* AlB2-type YB2 (P6/mmm): PBEsol lattice constant a 3.272 angstrom, cell parameter along the c axis 3.827 angstrom; vs measured: a = 3.298 Å (AlB2 type)
* Ca2N (R-3m): revPBE lattice constant a 3.638 angstrom, cell parameter along the c axis 19.470 angstrom; vs measured: a = 3.62 Å
* rock-salt tantalum monocarbide: HSE06 lattice constant a 4.449 angstrom; vs measured: a = 4.456 Å
* VCl3 (R-3): PBE+D3 lattice constant a 5.934 angstrom, cell parameter along the c axis 17.341 angstrom; vs measured: a = 6.01 Å (FeCl3 type, X-ray powder diffraction)
* lanthanum nickel carbide (Amm2, no. 38): revPBE lattice constant a 4.023 angstrom, length of lattice vector b 4.590 angstrom, cell parameter along the c axis 6.174 angstrom; vs measured: a = 3.956, b = 4.563, c = 6.204 Å (on the paper's own axes)
* CdI2-type germanium diiodide (P-3m1, no. 164): vdW-DF3-opt2 lattice constant a 4.228 angstrom, cell parameter along the c axis 6.829 angstrom; vs measured: a = 4.249 Å (CdI2 type)
* orthorhombic germanium(IV) sulfide: HSE06 (remark: it relaxed far from the starting structure) lattice constant a 10.998 angstrom, length of lattice vector b 22.782 angstrom, cell parameter along the c axis 8.288 angstrom; vs measured: a = 11.66, b = 22.34, c = 6.86 Å (diffraction, on the paper's own axes)
* Pd2ZrIn (Fm-3m): HSE06+D3 lattice constant a 6.469 angstrom; vs measured: a = 6.536 Å (L2_1 Heusler, polycrystal, powder XRD)
* beta-pyrochlore KOs2O6: PBE lattice constant a 10.185 angstrom; vs measured: a = 10.107 Å
* beryllium bromide (Ibam, no. 72): rev-vdW-DF2 lattice constant a 5.494 angstrom, length of lattice vector b 10.382 angstrom, cell parameter along the c axis 5.541 angstrom; vs measured: a = 5.569, b = 10.405, c = 5.543 Å (diffraction, on the paper's own axes)
* orthorhombic aluminum tungstate: r2SCAN lattice constant a 12.609 angstrom, length of lattice vector b 9.077 angstrom
* CeTe3 (Cmcm): MS2 lattice constant a 4.350 angstrom, length of lattice vector b 26.206 angstrom, cell parameter along the c axis 4.375 angstrom; vs measured: b = 26.02 Å (single crystal, X-ray diffraction, on the paper's own axes)
* delafossite cuprous aluminate (R-3m, no. 166): PBE0 lattice constant a 2.855 angstrom, cell parameter along the c axis 16.928 angstrom; vs measured: a = 2.854, c = 16.926 Å (delafossite, single crystal, hexagonal setting, single-crystal X-ray diffraction)
* rhombohedral bismuth(III) selenide (R-3m, no. 166): vdW-DF2 lattice constant a 4.339 angstrom, cell parameter along the c axis 30.409 angstrom; vs measured: a = 4.13, c = 28.55 Å
* europium magnesium antimonide EuMg2Sb2 (P-3m1, no. 164): revPBE lattice constant a 4.764 angstrom, cell parameter along the c axis 7.773 angstrom; vs measured: a = 4.695, c = 7.724 Å (diffraction)
* zircon-type holmium orthovanadate: PBE+U lattice constant a 7.162 angstrom, cell parameter along the c axis 6.299 angstrom; vs measured: a = 7.06, c = 6.25 Å (diffraction)
* wurtzite-derived zinc silicon nitride: SCAN lattice constant a 5.226 angstrom, length of lattice vector b 6.238 angstrom, cell parameter along the c axis 5.016 angstrom; vs measured: a = 5.246, b = 6.28, c = 5.022 Å (powder XRD, on the paper's own axes)
* sylvanite AgAuTe4: AM05 lattice constant a 8.865 angstrom, length of lattice vector b 4.417 angstrom, cell parameter along the c axis 10.108 angstrom, unit-cell angle β 124.17 deg; vs measured: b = 4.478 Å (X-ray structure refinement, on the paper's own axes)
* MnGeP2 (I-42d): rVV10 lattice constant a 5.558 angstrom, cell parameter along the c axis 10.659 angstrom
* full-Heusler LiPd2Ge: rVV10 lattice constant a 6.132 angstrom; vs measured: a = 6.008 Å (Heusler L21, 300 K, powder XRD)
* c-zirconium(IV) nitride (I-43d, no. 220): r2SCAN lattice constant a 6.779 angstrom; vs measured: a = 6.74 Å (powder)
* melilite-type strontium magnesium disilicate: AM05 lattice constant a 8.033 angstrom, cell parameter along the c axis 5.172 angstrom; vs measured: a = 8.01, c = 5.164 Å (powder X-ray diffraction)
* Li2SO4·H2O (P21, no. 4): rev-vdW-DF2 lattice constant a 5.476 angstrom, length of lattice vector b 4.832 angstrom, cell parameter along the c axis 8.171 angstrom, unit-cell angle β 107.06 deg; vs measured: a = 5.448, b = 4.834, c = 8.141 Å (single crystal, 90 K, single-crystal X-ray diffraction, on the paper's own axes)
* C15 LaIr2: r2SCAN lattice constant a 7.702 angstrom; vs measured: a = 7.688 Å (C15 Cu2Mg type)